Computed values

formula & symmetry & system & theory & remark & result & measured \\
\hline
cubic Cu$_{2}$P & Fm-3m & - & LDA & without LO-TO splitting & ω$_{max}$(Γ) 302 cm^-1 & - \\
orthorhombic ordered LaSe$_{0.5}$S$_{1.5}$ & Imm2 & - & MN12-L & - & theoretical VBM–CBM gap 1.95 eV & - \\
tetragonal BaGa$_{3}$Sn & I4mm & - & PET-OMAD-S (machine-learned potential) & without LO-TO splitting & ω$_{max}$(Γ) 174 cm^-1 & - \\
monoclinic MoGaO$_{3}$ & P2$_{1}$/m & - & PBEsol & not the ground state & enthalpy of formation -1.49 eV per atom & - \\
tetragonal CsZnTlF$_{4}$ & I4mm & - & HSE06 & without LO-TO splitting & ω$_{max}$(Γ) 390 cm^-1 & - \\
tetragonal SrHgF$_{4}$ & P4/mmm & - & SevenNet-0 (machine-learned potential) & without LO-TO splitting & ω$_{max}$(Γ) 353 cm^-1 & - \\
orthorhombic CdGa$_{2}$O$_{4}$ (cadmium gallate) & Imma & - & PBEsol & doubtful & one-third of the trace of the high-frequency dielectric tensor 4.944; n$_{avg}$ (long-wavelength limit, mean over directions) 2.224 & - \\
cubic barium zirconate & - & -2% uniaxial strain parallel to [001] & optB88-vdW & - & total energy per atom referenced to zero strain 5.293 meV per atom; uniaxial stress (+ tensile, − compressive) -5.963 GPa & - \\
C & Fd-3m & - & PET-OMAD-S (machine-learned potential) & - & polycrystalline shear modulus in the Voigt-Reuss-Hill approximation 471.1 GPa; Young's modulus (Voigt–Reuss–Hill average) 1031 GPa; C$_{11}$ 960.4 GPa; C$_{12}$ 155.8 GPa; C$_{44}$ 523.4 GPa; Poisson's ratio ν$_{H}$ in the Hill approximation 0.095 & shear modulus = 535.7 GPa (diamond, 298 K, isotropic average), Young's modulus = 1140 GPa (diamond, approximate), C11 = 1079 GPa (cubic, single crystal), C12 = 125 GPa (diamond, single crystal, 298 K, adiabatic), C44 = 578 GPa (single crystal, 300 K), Poisson's ratio = 0.069 (diamond) \\
HfNb2N & P4/nmm & +3% biaxial strain in the (001) plane & HSE06 & - & theoretical VBM–CBM gap 0.00 eV & - \\
tetragonal AgCu$_{5}$ & P4/mmm & -0.75% uniaxial strain parallel to [110] & r2SCAN & - & volume 12.4 Å^3/atom & - \\
cubic BaLaSc$_{2}$O$_{6}$ & Fm-3m & - & LDA (VWN) & - & electronic density of states near the Fermi level (within about 0.2 eV) 0.771 states/eV per atom & - \\
rhombohedral BAl$_{3}$AsSb$_{3}$ & R3m & - & HSE06 & - & volume 24.8 Å^3/atom & - \\
Hf4BN3 & Pm-3m & - & v2-sregTM & - & theoretical VBM–CBM gap 0.00 eV & - \\
monoclinic ScInCl$_{4}$Br$_{2}$ & C2 & - & rVV10 & - & electron effective mass m* 0.79 m_e & - \\
cubic Ca$_{3}$Zn & Pm-3m & - & r2SCAN & - & lowest zone-center optical phonon frequency (negative if imaginary) 57.37 cm^-1 & - \\